Simulation summary

HSE06 predicts that Li3Tl2Br5 in C2/m, no. 12 (under biaxial strain of -0.5% in the (001) plane) has a computed smallest direct gap of 4.240 eV.

HSE06 predicts that Ba2AuO2F in R-3m, no. 166 (cell parameters taken from Ba2AgO2F) has a computed smallest direct gap of 3.773 eV.

HSE06 predicts that YSH in P-6m2, no. 187 (under biaxial strain of -0.8% in the (11-20) plane) has a computed smallest direct gap of 3.014 eV.

GLLB-SC gives B3NP2 in Imm2, no. 44 a computed smallest direct gap of 1.588 eV.

LC-ωPBE gives BeCd5Se2Te4 in P3m1, no. 156 a computed smallest direct gap of 5.504 eV.

LAK gives AuAlS2 in R-3m, no. 166 a computed smallest direct gap of 2.660 eV.

rev-vdW-DF2 predicts that 2H-WS2 in P63/mmc (+2.25% uniaxial strain along [11-20]) has a computed smallest direct gap of 1.685 eV. Experiment gives WS2 (P63/mmc) a smallest direct gap of 1.97 eV (roughly, as the A exciton's energy, at an unstated temperature, by spectroscopic ellipsometry, on exfoliated multilayer flakes).

mBEEF predicts that ordered Zr0.5Ti0.5Se2 in P2/m, no. 10 has a computed smallest direct gap of 0.338 eV.

HSEsol predicts that Zn2InPN4 in I-4, no. 82 (cell parameters taken from Zn2GaPN4) has a computed smallest direct gap of 3.841 eV.

HSEsol gives Ga2BN2P in Imm2 (+2% uniaxial strain along [001]) a computed smallest direct gap of 2.235 eV.

DD-r²SCANH predicts that ordered Mg0.5Cd0.5Te in R3m, no. 160 has a computed smallest direct gap of 2.547 eV.

mBEEF gives AgInTe2 in P-4m2 a computed smallest direct gap of 0.154 eV. Experiment gives AgInTe2 (I-42d) a smallest direct gap of 1.12 eV (300 K, absorption).

HLE17 predicts that Ra2AsI in R-3m, no. 166 has a computed smallest direct gap of 2.000 eV.

HSEsol+SOC predicts that Cd3Zn4Se7 in R3m, no. 160 has a computed smallest direct gap of 1.516 eV.

HSE06 predicts that InB4NAs4 in R3m, no. 160 (under biaxial strain of -1.2% in the (10-10) plane) has a computed smallest direct gap of 1.058 eV, an energy relative to the unstrained cell of 4.465 meV/atom and a mean in-plane stress, positive in tension of -4.324 GPa.

HSE06 predicts that MgZn2S2Te in Imm2, no. 44 (-2.4% [100] uniaxial strain, lateral dimensions fixed) has a computed smallest direct gap of 2.199 eV.